compound  space group  experimental value  functional  result
CaB4S7  Pmn21  -  hybrid DFT (HSE06)  calculated smallest valence-to-conduction band separation at the same k-point 3.82 eV
KGe3As3  Pnma  -  hybrid DFT (HSE06)  calculated smallest valence-to-conduction band separation at the same k-point 1.27 eV; calculated SOC-corrected band gap 1.11 eV
CuNiMnO4  P4322  -  r²SCAN+U  calculated smallest valence-to-conduction band separation at the same k-point 0.58 eV
Bi2Si2O7  C2/m  -  r²SCANh  calculated smallest valence-to-conduction band separation at the same k-point 3.49 eV; calculated SOC-corrected band gap 2.97 eV; mass per unit volume 6.42 g cm⁻³; formation energy ΔE_cp relative to the most competing phases 60 meV/atom
K4TeO5  I4  -  hybrid DFT (HSE06)  calculated smallest valence-to-conduction band separation at the same k-point 3.56 eV; calculated SOC-corrected band gap 3.52 eV
ordered Mg0.25Cd0.25Zn0.5Se  I-42m  -  hybrid DFT (HSE06)  calculated smallest valence-to-conduction band separation at the same k-point 2.43 eV
Cu2MgSiS4  Pmn21  band gap 3.2 eV (orthorhombic)  hybrid DFT (HSE06)  calculated smallest valence-to-conduction band separation at the same k-point 3.13 eV
TiSn2O4  P42/mbc  optical gap 1.5 eV (roughly, the onset of the photovoltage, at an unstated temperature, by surface photovoltage spectroscopy, on a powder)  hybrid DFT (HSE06)  calculated smallest valence-to-conduction band separation at the same k-point 2.09 eV; mass per unit volume 5.38 g cm⁻³; formation energy ΔE_cp relative to the most competing phases 34 meV/atom
MgSnAsP  I212121  -  hybrid DFT (HSE06)  calculated smallest valence-to-conduction band separation at the same k-point 1.67 eV; calculated SOC-corrected band gap 1.61 eV
Ta3O6N  Cm  -  hybrid DFT (HSE06)  calculated smallest valence-to-conduction band separation at the same k-point 3.75 eV; calculated SOC-corrected band gap 3.35 eV
α-strontium cyanamide  -  -  hybrid DFT (HSE06)  calculated smallest valence-to-conduction band separation at the same k-point 5.48 eV; calculated SOC-corrected band gap 4.84 eV
orthorhombic lanthanum yttrium oxide  Pnma  -  hybrid DFT (HSE06)  calculated smallest valence-to-conduction band separation at the same k-point 6.36 eV; mass per unit volume 6.04 g cm⁻³; formation energy ΔE_cp relative to the most competing phases 31 meV/atom
HP3-silicon disulfide  -  SiS2 (Ibam): density 2020 kg/m³ (298 K)  B3LYP  calculated smallest valence-to-conduction band separation at the same k-point 4.82 eV; mass per unit volume 2.13 g cm⁻³; formation energy ΔE_cp relative to the most competing phases 72 meV/atom
TiAl8C7  R-3m  -  hybrid DFT (HSE06)  calculated smallest valence-to-conduction band separation at the same k-point 0.96 eV; mass per unit volume 3.22 g cm⁻³; formation energy ΔE_cp relative to the most competing phases 44 meV/atom
Ca5Zr3F22  P21212  -  hybrid DFT (HSE06)  calculated smallest valence-to-conduction band separation at the same k-point 7.78 eV
Ba2VN3  Cmce  -  hybrid DFT (HSE06)  calculated smallest valence-to-conduction band separation at the same k-point 2.40 eV; calculated SOC-corrected band gap 2.40 eV
BaTh(PO4)2  C2/c  -  hybrid DFT (HSE06)  calculated smallest valence-to-conduction band separation at the same k-point 7.50 eV
CdAlSbTe  R3m  -  hybrid DFT (HSE06)  calculated smallest valence-to-conduction band separation at the same k-point 1.78 eV; calculated SOC-corrected band gap 1.52 eV
CaSn(BO3)2  R-3  density 4.2 g/cm³ (nordenskioldine, dolomite type, measured specific gravity)  hybrid DFT (HSE06)  calculated smallest valence-to-conduction band separation at the same k-point 6.29 eV; mass per unit volume 4.16 g cm⁻³; formation energy ΔE_cp relative to the most competing phases -13 meV/atom
Mg8Cd3BeS12  P1  -  r²SCANh  calculated smallest valence-to-conduction band separation at the same k-point 3.87 eV; calculated SOC-corrected band gap 3.86 eV; mass per unit volume 2.86 g cm⁻³; formation energy ΔE_cp relative to the most competing phases 43 meV/atom
USb2O6  C2/m  -  hybrid DFT (HSE06)  calculated smallest valence-to-conduction band separation at the same k-point 2.60 eV
AgCuCdSiS4  Pc  -  DFT (r2SCAN)  calculated smallest valence-to-conduction band separation at the same k-point 1.37 eV
barium zinc tungstate  Fm-3m  -  hybrid DFT (HSE06)  calculated smallest valence-to-conduction band separation at the same k-point 4.64 eV; mass per unit volume 7.68 g cm⁻³; formation energy ΔE_cp relative to the most competing phases -4 meV/atom
Ge4As2Te7  R-3m  -  hybrid DFT (HSE06)  calculated smallest valence-to-conduction band separation at the same k-point 0.44 eV; calculated SOC-corrected band gap 0.19 eV
PbIn2O5  Cmcm  -  hybrid DFT (HSE06)  calculated smallest valence-to-conduction band separation at the same k-point 1.74 eV; calculated SOC-corrected band gap 1.58 eV
Zn2AsN3  Cmc21  -  hybrid DFT (HSE06)  calculated smallest valence-to-conduction band separation at the same k-point 3.15 eV; calculated SOC-corrected band gap 3.03 eV
yttrium orthovanadate  Cmcm  YVO4 (I41/amd): band gap 3.8 eV  DFT (r2SCAN)  calculated smallest valence-to-conduction band separation at the same k-point 3.71 eV
strontium orthoplumbate  Pbam  optical gap 1.75 eV (roughly, at room temperature, by diffuse reflectance, on a powder)  hybrid DFT (HSE06)  calculated smallest valence-to-conduction band separation at the same k-point 2.83 eV; calculated SOC-corrected band gap 2.64 eV
Sr2CdO3  C2/c  -  hybrid DFT (HSE06)  calculated smallest valence-to-conduction band separation at the same k-point 3.15 eV; calculated SOC-corrected band gap 3.14 eV
LuAP perovskite  -  -  hybrid DFT (HSE06)  calculated smallest valence-to-conduction band separation at the same k-point 7.72 eV
Ba2Ca2P2O  I4/mmm  -  hybrid DFT (HSE06)  calculated smallest valence-to-conduction band separation at the same k-point 1.14 eV; calculated SOC-corrected band gap 1.09 eV
rhombohedral Bi2Se3  R-3m  band gap 0.2 eV (trigonal layered, optical measurement)  hybrid DFT (HSE06)  calculated smallest valence-to-conduction band separation at the same k-point 0.68 eV